{"formula": "Mn₃Co₂Ge₅", "sg": "C2/m", "xc": "DFT (r2SCAN)", "calculated band gap E_g [eV]": 0.00}
{"formula": "SrCaRuH₆", "sg": "F-43m", "xc": "r2SCANh", "calculated band gap E_g [eV]": 3.54}
{"formula": "LaCuSiTe₄", "sg": "P-1", "xc": "r2SCAN+rVV10", "calculated band gap E_g [eV]": 0.00}
{"formula": "Sr₂Ag₂O₃", "sg": "I4/mmm", "xc": "DFT (r2SCAN)", "calculated band gap E_g [eV]": 0.99}
{"formula": "Co₃Ni₃Cu", "sg": "P6/mmm", "xc": "DFT (r2SCAN)", "calculated band gap E_g [eV]": 0.00}
{"formula": "Mn₃CoSb₅", "sg": "C2/m", "xc": "r2SCAN+rVV10", "calculated band gap E_g [eV]": 0.00}
{"formula": "ScSiO₃", "sg": "C2/c", "xc": "DFT (r2SCAN)", "calculated band gap E_g [eV]": 3.30}
{"formula": "VTe₂", "sg": "P-3m1", "xc": "r2SCAN+rVV10", "calculated band gap E_g [eV]": 0.00}
{"formula": "BaZnO₂", "sg": "P3₁21", "xc": "hybrid DFT (HSE06)", "calculated band gap E_g [eV]": 3.94}
{"formula": "PdHf2O6", "sg": "Pnma", "xc": "hybrid DFT (HSE06)", "calculated band gap E_g [eV]": 3.68}
{"formula": "Mg₃Fe₉O₁₅N", "sg": "R3m", "xc": "hybrid DFT (HSE06)", "calculated band gap E_g [eV]": 1.93}
{"formula": "CaAs₂Se₄", "sg": "P2₁/c", "xc": "DFT (r2SCAN)", "calculated band gap E_g [eV]": 1.49}
{"formula": "MgMnN₂", "sg": "Pna2₁", "case": "treated as non-magnetic", "xc": "DFT (r2SCAN)", "calculated band gap E_g [eV]": 0.00}
{"formula": "Cr₂ZnGe", "sg": "P2₁/m", "xc": "DFT (r2SCAN)", "calculated band gap E_g [eV]": 0.00}
{"formula": "Cs₉(CN)₂I₇", "sg": "Immm", "xc": "hybrid DFT (HSE06)", "calculated band gap E_g [eV]": 5.07}
{"formula": "HoTi₂Al", "sg": "Cmcm", "xc": "DFT (r2SCAN)", "remark": "4f levels left out", "calculated band gap E_g [eV]": 0.00}
{"formula": "Al₄TaNb₃O₁₆", "sg": "P2", "xc": "hybrid DFT (HSE06)", "calculated band gap E_g [eV]": 4.34}
{"formula": "BiPt2O4", "sg": "I41/a", "xc": "hybrid DFT (HSE06)", "calculated band gap E_g [eV]": 0.00}
{"formula": "Ag₄CdFe₂SnO₈", "sg": "P1", "xc": "hybrid DFT (HSE06)", "calculated band gap E_g [eV]": 1.30}
{"formula": "LiBe₂BO₄", "sg": "I-4", "xc": "hybrid DFT (HSE06)", "calculated band gap E_g [eV]": 8.52}
{"formula": "TiNiSi", "sg": "P-62m", "xc": "DFT (r2SCAN)", "calculated band gap E_g [eV]": 0.00}
{"formula": "Ni₂ZnB₂", "sg": "Cmmm", "xc": "hybrid DFT (HSE06)", "calculated band gap E_g [eV]": 0.00}
{"formula": "GaAlS₃", "sg": "Pnma", "xc": "hybrid DFT (HSE06)", "calculated band gap E_g [eV]": 3.81}
{"formula": "Ba₂OTe", "sg": "P4/nmm", "xc": "DFT (r2SCAN)", "calculated band gap E_g [eV]": 2.20, "measured": "optical gap 2.93 eV (for light polarised perpendicular to c, at an unstated temperature, by optical absorption, on a thin flake of a single crystal)"}
{"formula": "Cs₄WS₅", "sg": "P2₁", "case": "start: HSE06", "xc": "GW (G0W0@HSE06)", "calculated band gap E_g [eV]": 2.50}
{"formula": "LuY3Cu4Ge2Si2", "sg": "Cmcm", "xc": "r2SCAN+rVV10", "calculated band gap E_g [eV]": 0.00}
{"formula": "BaSn₂Sb₂", "sg": "R-3m", "xc": "r2SCAN+rVV10", "calculated band gap E_g [eV]": 0.00}
{"formula": "AsF", "sg": "Cmce", "xc": "r2SCAN+rVV10", "calculated band gap E_g [eV]": 0.19}
{"formula": "LaWO₅", "sg": "P-1", "xc": "r2SCAN+rVV10", "calculated band gap E_g [eV]": 3.26}
{"formula": "Sc₂MnCo₃", "sg": "P6₃/mmc", "xc": "r2SCAN+rVV10", "calculated band gap E_g [eV]": 0.00}
{"formula": "Sc₂Zr₂O₇", "sg": "Amm2", "xc": "hybrid DFT (HSE06)", "calculated band gap E_g [eV]": 4.82}
{"formula": "Li₃SbS₄", "sg": "Pmn2₁", "xc": "r2SCANh", "calculated band gap E_g [eV]": 3.36}